ZrSiC$_{2}$ [P3m1] by PET-OMat-S (machine-learned potential) → lowest optical phonon at the zone centre (negative if imaginary) 163.9 cm⁻¹
AgCuAl$_{2}$ [P4/mmm] by EAM (force field) (remark: doubtful: it relaxed to a cell whose proportions differ from the given one's by over 8%) → lowest optical phonon at the zone centre (negative if imaginary) 119.2 cm⁻¹
zinc-blende boron monoarsenide, (111) in-plane biaxial strain of -1.6% by GGA-PBEsol → bulk modulus 157 GPa; vs experiment: unstrained BAs (cubic, F-43m): bulk modulus 148 GPa
γ-titanium monoaluminide, (001) in-plane biaxial strain of +3% by r²SCAN → volume 16.5 Å³/atom
smithsonite (ZnCO3) [R-3c] by GGA-PBE → volume 9.8 Å³/atom; vs experiment: volume 9.39 Å³/atom (diffraction)
rutile zinc(II) fluoride [P4$_{2}$/mnm] by GGA-PBE → volume 12.2 Å³/atom; vs experiment: volume 11.56 Å³/atom (293 K, diffraction)
TlYTe$_{2}$ [R-3m], same cell size and shape as KYTe$_{2}$ by GGA-PBEsol → mean distance to the nearest neighbour 3.174 Å, mean distance from the Tl site to its 6 nearest neighbours 3.438 Å
bcc elemental lithium by r²SCAN → phonon-limited resistivity at 300 K 9.9 μΩ cm; vs experiment: resistivity 8.55 μΩ cm (DC)